Simulation summary

AuCu3Pd4 (Pmma), 197Au Mössbauer parameters by r2SCAN → quadrupole splitting (QS) at the Au site -0.24 mm/s, EFG V_zz (Au) -2.05 ×10²¹ V/m², η_Q(Au) 0.75
In3Au2RhY3 (P-62m) by r2SCAN → EFG V_zz (Au) 27.4 ×10²¹ V/m², η_Q(Au) 0.00
thorium oxyselenide (P4/nmm), at the r2SCAN geometry by G0W0@r²SCAN, plus r²SCAN's shift by spin-orbit coupling → calculated E_g^dir 1.76 eV [observed: band gap 1.65 eV (single crystal, single-crystal optical absorption)]
Remeika phase Sn13Ir4Sm3, 193Ir Mössbauer parameters by r2SCAN → quadrupole splitting (QS) at the Ir site 0.52 mm/s, EFG V_zz (Ir) 3.36 ×10²¹ V/m², η_Q(Ir) 0.00
La2Pd4AuGa3 (P-4m2) by r2SCAN → Au quadrupolar coupling constant C_Q (absolute value) 30.5 MHz, highest-frequency Au NQR line 15.3 MHz
AlPSe4 (P-42c), holes by HSE06 with spin–orbit coupling → max. power factor/τ (Seebeck magnitude ≥ 100 μV/K, T = 300 K) 3.4 ×10¹⁰ W/(m K² s)
U2PaS6 (Immm) by r2SCAN → PDOS(E_F) of protactinium 6d orbitals per eV per atom of Pa 0.013, PDOS(E_F) of protactinium 5f orbitals per eV per atom of Pa 0.24, PDOS(E_F) of uranium 6d orbitals per eV per atom of U 0.042, PDOS(E_F) of uranium 5f orbitals per eV per atom of U 1.19, PDOS(E_F) of sulfur 3p orbitals per eV per atom of S 0.024
Pu2LiN3 (Immm) by r2SCAN → volume 14.2 Å^3/atom
Pd5Ni (Cmmm) by r2SCAN → worst-axis ρ_0λ 10.0 ×10⁻¹⁶ Ω m², spin polarization of the current 32 %
spinel Rh2CuSe4 by r2SCAN → position of the lowest plasmon resonance 20.13 eV
Mg3Nb2O8 (Cmce), W on Nb's site, in the growth that favours it most by r²SCAN with HSE06 band edges → defect formation energy at mid-gap -0.29 eV
AuPt8La3 (R3m) by r2SCAN → EFG V_zz (Au) -3.80 ×10²¹ V/m², η_Q(Au) 0.00, Au quadrupolar coupling constant C_Q (absolute value) 50.3 MHz, highest-frequency Au NQR line 25.2 MHz
1L-BiOI on a Ti3C2Cl2 electrode by r²SCAN+rVV10 with HSE06 band edges (remark: this method failed a lab check: a barrier's change between two contacts, against spectra) → Φ_Bn -0.194 eV
Zr–Hf–P metallic glass (71 at.% Zr, 21 at.% Hf and 8 at.% P) by r2SCAN (remark: a learned potential made the glass) → elastic modulus (E) 70.203 GPa
C12H13N3 (P-1) by r²SCAN+rVV10 shifted to the HSE06 gap → Abbe coefficient 11
Ge4As2Te7 (0001)/Cr2O3 (0001) by r²SCAN+rVV10 → potential step due to the interface dipole 0.38 eV